DFT results

rhombohedral BiFeO3 (R3c, No. 161), -1% biaxial strain in the (0001) plane by LAK → maximum atom-resolved spin moment 4.017 μ_B [measured: BiFeO3 (R3c): ordered moment 3.9 μB (for Fe, give or take 0.2, including the spin that spreads onto neighbouring oxygen, at 5 K, by inelastic neutron scattering, on a single crystal)]
monoclinic MgVI4 (P2/m, No. 10) by r²SCAN+D3(BJ)-ATM → maximum atom-resolved spin moment 2.796 μ_B
Mn2F3I (Cm) by DD-RSH-CAM (remark: not the ground state) → maximum atom-resolved spin moment 4.688 μ_B
monoclinic V3S3SeTe2 (Cm, No. 8) by r²SCAN+D3(BJ) → maximum atom-resolved spin moment 1.043 μ_B
hexagonal NiCN2 (P-6m2, No. 187), at 8 GPa by B3LYP → maximum atom-resolved spin moment 1.477 μ_B
GdGa3O6 (R3), +1.2% uniaxial strain along [0001] by HSE06 hybrid DFT → maximum atom-resolved spin moment 6.912 μ_B, ΔE vs. the undeformed cell 1.036 meV per atom, uniaxial stress σ (positive in tension) 2.578 GPa
triclinic CoHgC4N4Se3S (P1, No. 1), on the lattice of CdHgC4N4Se3S by r²SCANh → maximum atom-resolved spin moment 2.573 μ_B
CaMnF6 (R-3), +1% biaxial strain in the (0001) plane by HSE06 hybrid DFT → maximum atom-resolved spin moment 2.645 μ_B
Tl4IrO4 (C2/m) by TASK → maximum atom-resolved spin moment 1.783 μ_B
tetragonal PbNi2Sn2O7 (I4/mmm, No. 139), on the lattice of BaNi2Sn2O7 by r2SCAN meta-GGA → maximum atom-resolved spin moment 1.691 μ_B
rhombohedral Y6CoO12 (R-3, No. 148), on the lattice of Sc6CoO12 by HSE06 hybrid DFT (remark: doubtful: the run may have ended in a false, metastable or unconverged electronic or spin state) → maximum atom-resolved spin moment 1.742 μ_B
tetragonal Pb2Fe2OS2F2 (I4/mmm, No. 139), -3% biaxial strain in the (001) plane, other dimensions held by r2SCAN meta-GGA → maximum atom-resolved spin moment 3.356 μ_B, ΔE vs. the undeformed cell 24.34 meV per atom, ⟨σ∥⟩ (tension positive) -8.482 GPa
Ba2V3O9 (P21), +0.5% biaxial strain in the (001) plane by r2SCAN meta-GGA → maximum atom-resolved spin moment 0.769 μ_B, ΔE vs. the undeformed cell 0.275 meV per atom, ⟨σ∥⟩ (tension positive) 0.575 GPa
spinel Ni2GeO4, at 16 GPa by HSE06 hybrid DFT → maximum atom-resolved spin moment 1.723 μ_B [measured: Ni2GeO4 (cubic, Fd-3m) at ambient pressure: ordered moment 2.2 μB (for Ni, 4.2 K)]
CoMnO3 (R3), on the lattice of CoNbO3 by DFT (PBEsol) → maximum atom-resolved spin moment 2.766 μ_B
TiHfZn4 (F-43m) by r2SCAN meta-GGA (remark: doubtful) → maximum atom-resolved spin moment 1.532 μ_B